| compound | space group | theory | atomic volume [Å³/atom] | lab value |
|---|---|---|---|---|
| silver hafnium chloride (Ag3HfCl8) | C222 | r²SCAN+rVV10 | 25 | - |
| Sr-Pd-Au compound Sr4PdAu3 | Pmm2 | r²SCAN | 29 | - |
| Hf2RhGa3 | P63/mmc | r²SCAN | 17 | - |
| Ca-Au-Zn compound CaAu2Zn3 | P6/mmm | r²SCAN | 18 | - |
| C4H8CoO7 | P-1 | r²SCAN+U+rVV10 | 9 | volume 9.49 Å³/atom (167 K, diffraction) |
| vacancy-ordered double perovskite Cs2NbCl6 | - | r²SCAN+rVV10 | 30 | - |
| Sc-Zn-In compound Sc3ZnIn3 | C2/m | r²SCAN | 22 | - |
| NbCoNi4 | F-43m | r²SCAN | 12 | - |
| manganese iron germanide (MnFe14Ge) | Cmmm | r²SCAN | 12 | - |
| TlCm3O6 | Cmc2_1 | r²SCAN | 15 | - |
| Mo-Cr compound MoCr | Pm-3m | r²SCAN | 14 | - |
| CaGa2Se2S2 | Cccm | r²SCAN | 24 | - |